* C3BrN (P21/m): PET-MAD-S 1.6+D3(BJ) (machine-learned potential) formation energy 0.68 eV per atom
* Sn2Cd2SSe3 (R3m): DFT-HSE06 formation energy -0.50 eV per atom
* intermetallic TaVAl$_2$ (P4/mmm, no. 123): r2SCAN+SOC formation energy -0.25 eV per atom
* Y$_3$ZrO (yttrium zirconium oxide) (Pm-3m, no. 221): LAK formation energy -1.12 eV per atom
* CsRhTe$_2$ (cesium rhodium telluride) (R-3m, no. 166): RPA@r2SCAN formation energy -0.71 eV per atom
* SiSe2 (I-42d): HSE06+D3(BJ) formation energy -0.50 eV per atom; vs expt.: SiSe2 (Ibam): formation enthalpy -180 kJ/mol, or -0.61 eV/atom (298 K, thermochemical tables)
* Y$_2$AgHgGa$_4$Al$_2$ (C222, no. 21): DFT-r2SCAN formation energy -0.45 eV per atom
* ZrNiSi (zirconium nickel silicide) (P-62m, no. 189): optB86b-vdW formation energy -0.85 eV per atom